Simulation summary

Li₄CrNi₃O₈ [No. 166] by PBE+U => lattice parameter along the a axis 5.840 angstrom, unit cell dimension c 14.34 angstrom
SnPtS₃Se [No. 156], (0001) biaxial strain, ε = +0.8% by HSE06@PBE => theoretical direct gap Eg,dir 1.818 eV
ordered Si₀.₅Ge₀.₅ [No. 187] by AM05 => volume 21.3 Å3/atom
NbW₂S₅Se, 2D form by PW91 => DOS within ~0.2 eV of EF 0.381 states/eV per atom
wurtzite magnesium monosulfide, (0001) biaxial strain, ε = -1.6% by PBEsol => lowest zone-center optical phonon frequency (negative if imaginary) 79.22 cm⁻¹, orientationally averaged electronic relative permittivity εr,∞ 4.118, isotropically averaged refractive index n(λ → ∞) 2.029, Δn (ne − no) 0.027 [measured: unstrained MgS (Fm-3m): refractive index = 2.271 (at 589 nm, 298 K); unstrained MgS (rock salt, Fm-3m): electronic permittivity = 5.1]
Si8C7Ge [Pm], +1% biaxial strain in the (001) plane by PBE => maximum first-shell bond length around germanium 2.262 angstrom, out-of-plane strain ε⊥ for the (001) orientation -0.291 %
TiGaO₃ [No. 161] by LDA => volume 9.9 Å3/atom
W₄Mo₃ [No. 12], +1.5% uniaxial deformation along [001] by PET-OMat-S (machine-learned potential) => volume 16.1 Å3/atom
PtCu5 [P-3m1], on the lattice of NiCu5 by PBEsol => DOS within ~0.2 eV of EF 0.305 states/eV per atom
PtNiGeSi [No. 31], (100) biaxial strain, ε = +2.25% by PBEsol => maximum first-shell bond length around nickel 2.988 angstrom, out-of-plane strain ε⊥ for the (100) orientation -2.833 %
Si₄GeC₃ [No. 8], +1.5% uniaxial deformation along [010] by PBE => DOS within ~0.2 eV of EF 0.110 states/eV per atom
iron palladium (FePd) [No. 166], (0001) biaxial strain, ε = -3% by MEAM (force field) => E_strain 29.46 meV/atom, average in-plane normal stress (+ tensile, − compressive) -12.46 GPa
GeSn₂N₄ [No. 122] by PBEsol => theoretical direct gap Eg,dir 0.365 eV
Al₃PAsSb [No. 156], (0001) biaxial strain, ε = -1.5% by PBEsol => volume 23.4 Å3/atom
In₂AlSb₃ [No. 156] by HSE06@PBE => theoretical band-gap energy 0.80 eV
PbNbO₃ [No. 221] by SevenNet-l3i5 (machine-learned potential) => longitudinal wave speed cL in a polycrystal 5.470 km/s, transverse sound velocity vt of the polycrystalline aggregate 2.732 km/s, Debye temperature from elastic constants 379.1 K
ordered W₀.₅Mo₀.₅N [No. 25], (010) biaxial strain, ε = -0.5% by LDA => theoretical band-gap energy 0.00 eV
ordered Ga₀.₅Al₀.₅As₀.₅Sb₀.₅ [No. 160], -1% uniaxial deformation along [0001] by HSE06@PBE => theoretical direct gap Eg,dir 1.042 eV
LiCaP [No. 189] by PBEsol => orientationally averaged effective hole mass (harmonic average) 0.315 m_0, modulus of rigidity (Hill average) 43.48 GPa, Young's modulus E in the Hill approximation 102.5 GPa, C11 97.07 GPa, C12 23.52 GPa
HfZr₂Fe [No. 123] by PET-OMat-S (machine-learned potential) (remark: without LO-TO splitting) => highest optical phonon frequency at Γ 211 cm⁻¹
ordered Sc₀.₅In₀.₂₅Al₀.₂₅N [No. 47], (001) biaxial strain, ε = +1.5% by AM05 => theoretical direct gap Eg,dir 0.853 eV
Mg2Si [Fm-3m] by PBEsol => bulk modulus B 57 GPa [measured: bulk modulus = 55 GPa]
MgCrO₃ [No. 221] by PBE => mass per unit volume 3.991 g/cm3, mean nearest-neighbor separation 2.017 angstrom, lattice parameter along the a axis 3.726 angstrom, mean distance d_avg of the 6 nearest atoms from the Cr site 1.863 angstrom
Mn [Fmmm], at 10 GPa by PBEsol => net spin moment 0.00 μB per atom
Mn4ZnO8 [C2/m], +2.4% biaxial strain in the (001) plane, other dimensions held by PBE => mean nearest-neighbor separation 1.963 angstrom, shortest O–neighbor distance in the first coordination shell 1.924 angstrom, maximum first-shell bond length around oxygen 2.234 angstrom
ordered Hf₀.₅Ti₀.₅N [No. 187] by PBEsol => formation enthalpy -1.55 eV/atom
W₂MoS₃Se₃, 2D form, uniaxial strain of +2.4% in the sheet plane, transverse to the shortest primitive vector, no Poisson relaxation by PET-MAD-S 1.6 (machine-learned potential) => E_strain 6.809 meV/atom, uniaxial stress (tension positive) 2.900 N/m
VMoTe₄ [No. 10] by PBEsol => mass per unit volume 7.314 g/cm3, mean nearest-neighbor separation 2.677 angstrom, lattice parameter along the a axis 6.060 angstrom, b-axis length 3.493 angstrom, unit cell dimension c 7.051 angstrom, conventional unit-cell parameter β 90.12 degrees
titanium(IV) oxide (TiO₂) [No. 60], lattice parameters set to SnO₂ values by r²SCAN0 => theoretical direct gap Eg,dir 4.642 eV [measured: unstrained TiO2 (anatase, I41/amd): smallest direct gap = 3.98 eV (experiment quoted from earlier work)]
In₂AlP₂As [No. 44] by PBE => formation enthalpy -0.36 eV/atom
cubic zirconium(III) nitride by rev-vdW-DF2 => volume 12.0 Å3/atom [measured: volume = 11.99 Å³/atom (diffraction)]
Al₅InAs₃P₃ [No. 1] by PBE0@PBE => theoretical direct gap Eg,dir 2.911 eV